Within r2SCAN meta-GGA, the (100) surface of Au4NI (I-4m2) (7.2 Å film) is found to have a surface energy of -0.1 J/m².
The (10$\bar{1}$0) facet of In$_6$PN$_5$ (P31m) (film 16.4 angstroms in thickness) was studied in DFT-LDA (remark: doubtful: it includes the strain energy of another functional's geometry), where its surface energy equals 1.4 J/m².
In$_2$AlP$_2$As (P3m1) was studied in HSEsol, where its calculated smallest direct gap equals 1.436 eV.
In substituting for Cd in zinc-blende CdSe (F-43m) (1 in 16) was studied in DFT (PBEsol), where its substitution energy equals 0.7 eV.
Within HSE06@PBE, Ga$_2$AlP$_3$ (P3m1) is found to have a calculated band gap of 2.2 eV.
A Pb atom occupying an Al lattice site ($\mathrm{Pb_{Al}}$) in InGa$_2$AlO$_6$ (R3) (1-in-4 replacement) was studied in PBEsol+D3(BJ), where its net spin moment of the cell equals 0.926 μB and its largest spin moment on one atom equals 0.206 μB.
Within TPSS, ordered Ge$_{0.5}$Si$_{0.5}$O$_2$ (I4$_1$md) is found to have a mean electron effective mass of 0.34 electron masses.
MgPb$_4$SnS$_6$ (P2/m) was studied in DFT-LDA, where its volume equals 24 Å³ per atom.
Within PBE+D3, In$_2$GaAsSb$_2$ (Imm2) (remark: doubtful: it includes the strain energy of another functional's geometry) is found to have a formation energy of -0.2 eV per atom.
Within DFT (PBE), CdSiO3 (Cm) is found to have a volume of 12 Å³ per atom. As measured, CdSiO3 (P21/c) has a volume of 12.62 Å³/atom (293 K, diffraction).
Within r2SCAN meta-GGA, the (11$\bar{2}$0) facet of BaCeO$_2$F$_2$ (R3m) (film 4.1 angstroms in thickness) (remark: doubtful: it includes the strain energy of another functional's geometry) is found to have a surface energy of 0.5 J/m².
A sheet of InSe (R3m) (1 layer) was studied in PBE+D3(BJ), where its ionization potential equals 6.0 eV.